Calculations on hexagonal CdSe (#186) with r2SCAN+rVV10 (remark: without LO-TO splitting) yield a top optical phonon of 199 cm-1. With r2SCAN+rVV10, we obtain for orthorhombic BiIn<sub>2</sub>S<sub>4</sub> (#74) (remark: has imaginary modes; without LO-TO splitting) a top optical phonon of 292 cm-1. Calculations on LuMnO3 (Pnma) with r2SCAN+U (remark: without LO-TO splitting) yield a top optical phonon of 617 cm-1. As measured, LuMnO3 (P63cm) has a highest zone-centre phonon of 689 cm⁻¹ (single crystal, Raman). With PBEsol+U, we obtain for cubic Ca<sub>6</sub>RuO<sub>8</sub> (#225) (remark: without LO-TO splitting) a top optical phonon of 551 cm-1.